compound  symmetry  system  theory  remark  result  experiment
ordered Cs1.5Rb0.5Te  P-4m2  -0.75% biaxial strain in the (001) plane  r2SCAN+D3(BJ)  -  static dielectric constant ε0 5.6  -
LuRb2CsI6  R3  -  HSE06  -  electron band mass 0.34 m_0  -
AlCo4Nb  F-43m  +0.75% uniaxial strain along [001]  LDA  -  volume 11.5 Å^3/atom  -
NbCuGe  I4/mmm  -  r2SCAN+SOC  -  density of states within about 0.2 eV of the Fermi energy 0.237 states/eV per atom  -
MgCa2TeO6  C2/m  -  HSE06  -  E_f -2.41 eV/atom  -
Ag2InSnSb2  R3m  -  r2SCAN  -  unit cell dimension a 4.968 angstrom; cell length c 21.66 angstrom; density ρ 7.454 g/cm³; mean NN distance 2.855 angstrom; minimum distance from Ag to its nearest neighbors 2.839 angstrom; distance from silver to the furthest atom in its first coordination sphere 2.995 angstrom  -
double perovskite TaAlSr2O6  Fm-3m  +3% biaxial strain in the (110) plane  HSE06  -  theoretical lowest direct bandgap 4.916 eV  -
ZnPtSr2N  P4/mmm  -  r2SCAN  -  E_f -0.51 eV/atom  -
Al3CuIr  I4mm  -  r2SCAN  -  volume 13.9 Å^3/atom  -
Cs2Na2OAt2  I4/mmm  -  r2SCAN+rVV10  -  E_f -1.46 eV/atom  -
MoNb2O8  P1  -  r2SCAN  -  volume 14.1 Å^3/atom  -
Cd3ZnO4  Pm  +1.8% shear strain between [001] and [010]  optB88-vdW  -  theoretical VBM–CBM gap 0.00 eV  unstrained Cd3ZnO4 (alloy, Fm-3m): optical gap = 2.8 eV
Ni5Sc  F-43m  -  LDA  -  density of states within about 0.2 eV of the Fermi energy 1.348 states/eV per atom  -
AuPtIrZr  Pmmm  -  LDA  -  E_f -0.75 eV/atom  -
Zn4YBa  Immm  -  LDA  doubtful: it includes the strain energy of another functional's geometry  E_f -0.20 eV/atom  -
Cd2MgSTe2  C2  -  HSE06  doubtful  E_f -0.67 eV/atom  -